Calculated properties

RuAsTe (P21/c) was studied in an optimally tuned hybrid with spin-orbit coupling, where its calculated band gap equals 1.08 eV.
the (21-31) C40 tantalum disilicide surface (P6422) was studied in r2SCAN meta-GGA, where its surface energy equals 2.28 J/m2.
Na6PbO5 (I4mm) was studied in r2SCAN meta-GGA, where its net moment equals 0.00 μB/atom.
Within HSE06 fit to orders, Monte Carlo, VO (Pmmn) (transition: Néel) (remark: from a model that lacks a coupling along its rows) is found to have a Néel temperature by the fit to orders in HSE06 of 783 K.
Experiment gives Bi2Zr2O7 (defect fluorite, Fm-3m) a band gap of 2.27 eV (powder, UV-Vis-NIR diffuse reflectance). pyrochlore bismuth zirconate was studied in G0W0 with spin-orbit coupling, where its calculated band gap equals 3.66 eV.
Within r2SCAN meta-GGA, Ba2CuOsO6 (I4/mmm) (remark: the magnetic order is undecided) is found to have a largest atomic moment of 0.79 μB, a magnetisation of 0.23 T, a size of the spin polarisation at Fermi level of 70 % and a lead of parallel spins over the best other order of 5 meV per magnetic atom.
the (310) Al4As3P surface (P-43m) was studied in r2SCAN meta-GGA, where its surface energy equals 1.16 J/m2.
the (010) orthorhombic calcium metastannate surface was studied in r2SCAN meta-GGA, where its surface energy equals 1.39 J/m2.
Fe8Co2Si (C2/m) was studied in PBEsol+DMFT at 600 K with a fixed double counting, paramagnetic, where its paramagnet's gap by DMFT equals 0.0 eV, its largest instantaneous local moment along one axis by DMFT equals 2.55 μB and its paramagnet's largest lasting local moment along one axis by DMFT equals 2.19 μB.
Al2SnTe (I-42d) was studied in HSE06 hybrid DFT, where its calculated band gap equals 1.64 eV.
Within HSE06 hybrid DFT, brannerite-type magnesium metavanadate is found to have a calculated band gap of 4.16 eV.
AlSiTe3 (P-31m) was studied in r2SCAN+rVV10, where its density equals 4.97 g/cm³, its energy above competing phases equals -14 meV/atom and its cohesive energy equals 3.52 eV/atom.
The (112) surface of Th2RuSi3 (Imm2) was studied in r2SCAN meta-GGA, where its surface energy equals 1.26 J/m2.
Within r2SCAN+rVV10, Ni(NH3)2C2O4 (C2/m) is found to have a density of 2.22 g/cm³, an energy above competing phases of 30 meV/atom and a cohesive energy of 4.52 eV/atom.
Within optB86b-vdW, Hf3Bi2Sb (Cmcm) is found to have a net moment of 0.00 μB/atom.
Within r2SCAN meta-GGA, the (112) RbIn4 surface (I4/mmm) is found to have a surface energy of 0.45 J/m2.